{"formula": "RbB2NbO6", "sg": "R-3", "case": "on the lattice of KB2NbO6", "xc": "DD-r2SCANH", "computed minimum direct band gap [eV]": 5.602}
{"formula": "LiBrF4", "sg": "I-4", "xc": "HSE06", "computed minimum direct band gap [eV]": 5.345}
{"formula": "TlHSe", "sg": "Pm", "case": "on the lattice of CsHSe", "xc": "PBE0", "computed minimum direct band gap [eV]": 2.859}
{"formula": "RbHgF", "sg": "P4/nmm", "case": "on the lattice of CsHgF", "xc": "HSE06", "remark": "doubtful: it relaxed to a cell whose proportions differ from the given one's by over 8%", "computed minimum direct band gap [eV]": 3.304}
{"formula": "chalcopyrite silver aluminum selenide", "sg": "I-42d", "case": "at 1.5 GPa", "lab value": "AgAlSe2 (I-42d) at ambient pressure: band gap = 2.55 eV", "xc": "PBEsol+D3(BJ)", "computed minimum direct band gap [eV]": 1.224}
{"formula": "YAt3", "sg": "Cmcm", "xc": "DD-r2SCANH", "computed minimum direct band gap [eV]": 2.558}
{"formula": "Al5As4Sb", "sg": "R3m", "xc": "HISS", "computed minimum direct band gap [eV]": 1.980}
{"formula": "2H-tin disulfide", "sg": "P-3m1", "case": "at 4.5 GPa", "lab value": "SnS2 (CdI2 type, P-3m1) at ambient pressure: smallest direct gap = 2.88 eV (single crystal, forbidden direct transitions, optical absorption)", "xc": "HSE06+D3(BJ)", "computed minimum direct band gap [eV]": 2.783}
{"formula": "In6PSb5", "sg": "C222", "case": "at 1.5 GPa", "xc": "HSE06", "computed minimum direct band gap [eV]": 0.520}
{"formula": "Sc3In2Al2N7", "sg": "R-3m", "case": "+2% biaxial strain in the (0001) plane, other dimensions held", "xc": "r2SCAN+rVV10", "computed minimum direct band gap [eV]": 1.696}
{"formula": "InAl4SbAs4", "sg": "Imm2", "case": "+0.5% biaxial strain in the (001) plane", "xc": "HSE06", "computed minimum direct band gap [eV]": 1.642}
{"formula": "Mg2ZnP2", "sg": "P3m1", "xc": "HISS+SOC", "computed minimum direct band gap [eV]": 2.621}